Computed values

| Formula | Space group | System | Theory | Volume [Å^3/atom] | experiment |
|---|---|---|---|---|---|
| L21 ZrCu2Al | - | - | AM05 | 14.7 | - |
| TaV | Pm-3m | - | DFT (PBE) | 16.0 | - |
| BaAl2Si2 | I4/mmm | - | DFT-LDA | 20.9 | BaAl2Si2 (Pnma): volume = 23.16 Å³/atom (298 K, diffraction) |
| LaLiSi | P63/mmc | - | PET-OMAD-S (machine-learned potential) | 21.8 | - |
| YScInN3 | I4mm | - | PET-MAD-S 1.6 (machine-learned potential) | 13.0 | - |
| Nowotny–Juza lithium zinc phosphide | - | uniaxial strain ε = -1.5% along [111] | DFT (PBEsol) | 15.2 | unstrained LiZnP (F-43m): volume = 16.08 Å³/atom (diffraction) |
| rock-salt YS | Fm-3m | -1.6% biaxial strain in the (001) plane | r2SCAN meta-GGA | 20.5 | unstrained YS (Fm-3m): volume = 20.65 Å³/atom (diffraction) |
| rock-salt tantalum carbide | Fm-3m | - | r2SCAN meta-GGA | 11.1 | volume = 11.04 Å³/atom (diffraction) |
| Li3In2 | R-3m | - | PET-OMAD-S (machine-learned potential) | 18.4 | volume = 19.18 Å³/atom (diffraction) |
| rhombohedral aluminum carbide | - | at a pressure of 12 GPa | r2SCAN meta-GGA | 10.7 | Al4C3 (R-3m) at ambient pressure: volume = 11.42 Å³/atom (diffraction) |
| B2 MgLa | - | uniaxial strain ε = +2% along [001] | r2SCAN meta-GGA | 31.7 | unstrained MgLa (Pm-3m): volume = 31.17 Å³/atom (diffraction) |
| Sr2AsI | R-3m | - | DFT (PBEsol) | 34.8 | - |
| Mg3ZnO4 | Pm-3m | -1% biaxial strain in the (001) plane | PET-MAD-S 1.6 (machine-learned potential) | 9.3 | - |
| B3 beryllium sulfide | - | at a pressure of 3 GPa | DFT (PBEsol) | 13.9 | - |
| hexagonal InGaO3 | - | - | DFT (PBEsol) | 11.6 | volume = 11.42 Å³/atom (diffraction) |
| Ga2PN | P-4m2 | - | DFT-LDA | 15.4 | - |
| NaNO2 (sodium nitrite) | Imm2 | (010)-plane biaxial strain: -0.5% | r2SCAN meta-GGA | 12.7 | unstrained NaNO2 (Imm2): volume = 13.83 Å³/atom (diffraction) |
| Y3Mg2Tl | P-3m1 | - | DFT-LDA | 25.2 | - |
| W (tungsten) | - | - | PET-OMAD-S (machine-learned potential) | 15.7 | volume = 15.85 Å³/atom (298 K, diffraction) |
| Hf2TiN3 | P-3m1 | - | DFT (PBEsol) | 10.7 | - |
| hcp Sc | P63/mmc | - | r2SCAN meta-GGA | 24.9 | volume = 24.81 Å³/atom (diffraction) |
| Li | Im-3m | +1.6% biaxial strain in the (001) plane | DFT-LDA | 18.8 | unstrained Li (Im-3m): volume = 21.61 Å³/atom (293 K, diffraction) |
| alpha-germanium telluride | R3m | at a pressure of 1 GPa | DFT (PBEsol) | 25.7 | GeTe (Fm-3m) at ambient pressure: volume = 26.81 Å³/atom (diffraction) |
| KI | Fm-3m | - | PBE+D3(BJ) | 42.7 | volume = 44.09 Å³/atom (diffraction) |
| ZrPtGe | F-43m | - | PW91 | 20.0 | ZrPtGe (Pnma): volume = 16.91 Å³/atom (295 K, diffraction) |
| Ru2Ir | P-3m1 | - | DFT (PBE) | 14.1 | - |
| Ga4As3N | P-43m | - | DFT (PBEsol) | 19.4 | - |
| Ca2TeSe | P4/mmm | - | DFT (PBEsol) | 28.3 | - |
| CdTe (cadmium telluride) | - | uniaxial strain ε = -3% along [001] | r2SCAN meta-GGA | 35.1 | unstrained CdTe (F-43m): volume = 34.01 Å³/atom (diffraction) |
| InAuPdSn | P3m1 | - | SevenNet-0 (machine-learned potential) | 22.0 | - |
| Cu2O | Pn-3m | +1% biaxial strain in the (001) plane | DFT-LDA | 12.4 | unstrained Cu2O (Pn-3m): volume = 12.97 Å³/atom (diffraction) |
| beta-tin | - | at a pressure of 3 GPa | PBE+D3(BJ) | 26.4 | Sn (I41/amd) at ambient pressure: volume = 27.05 Å³/atom (diffraction) |